Bulk modulus: calculated and measured

### Ba2ZnTeO6 (R-3m)
| source | value | notes |
|---|---|---|
| DFT-r2SCAN | 117 GPa | calculated |
| lab | 108 GPa | 12-layer polytype, powder, synchrotron X-ray diffraction in a diamond anvil cell with neon |

### TaP (I41md)
| source | value | notes |
|---|---|---|
| PET-MAD-S 1.6 (machine-learned potential) | 169.5 GPa | calculated |
| DFT-PBEsol | 220 GPa | calculated |
| DFT-PBE | 205.1 GPa | calculated |
| r2SCAN+SOC | 213 GPa | calculated |
| DFT-r2SCAN | 214.9 GPa | calculated |
| lab | 225 GPa | synchrotron XRD in a diamond anvil cell |

### C40 TaSi2
| source | value | notes |
|---|---|---|
| r2SCAN+rVV10 | 199 GPa | calculated |
| DFT-PBE | 185 GPa | calculated |
| DFT-r2SCAN | 196 GPa | calculated |
| PET-OMAD-S (machine-learned potential) | 179.2 GPa | calculated |
| DFT-PBEsol | 197.3 GPa | calculated |
| lab | 192.5 GPa | 295 K, resonant ultrasound spectroscopy |

### SrGd2Al2O7 (I4/mmm)
| source | value | notes |
|---|---|---|
| DFT-r2SCAN | 188 GPa | calculated |
| lab | 174.5 GPa | polycrystal, sound velocity |

### α-Np
| source | value | notes |
|---|---|---|
| DFT-PBEsol | 199.4 GPa | calculated |
| CHGNet 0.3.0 (machine-learned potential) | 202.9 GPa | calculated |
| DFT-r2SCAN | 157 GPa | calculated |
| lab | 118 GPa | 295 K, energy-dispersive X-ray diffraction in a diamond anvil cell to 52 GPa |

### rock-salt ThSe
| source | value | notes |
|---|---|---|
| DFT-PBEsol | 114 GPa | calculated |
| DFT-r2SCAN | 107 GPa | calculated |
| r2SCAN+rVV10 | 111 GPa | calculated |
| lab | 125 GPa | high-pressure X-ray diffraction |

### WC-type WN
| source | value | notes |
|---|---|---|
| DFT (LDA) | 423.9 GPa | calculated |
| MACE-MPA-0 (machine-learned potential) | 500.5 GPa | calculated |
| DFT-PBE | 375.8 GPa | calculated |
| AM05 | 413.5 GPa | calculated |
| DFT-r2SCAN | 402 GPa | calculated |
| lab | 342 GPa | powder, hydrostatic volume compression |
| lab | 383 GPa | - |

### orthorhombic FeSi2
| source | value | notes |
|---|---|---|
| DFT-PBEsol | 195 GPa | calculated |
| DFT-r2SCAN | 197 GPa | calculated |
| r2SCAN+rVV10 | 200 GPa | calculated |
| MACE-MPA-0 (machine-learned potential) | 157.3 GPa | calculated |
| lab | 243.5 GPa | - |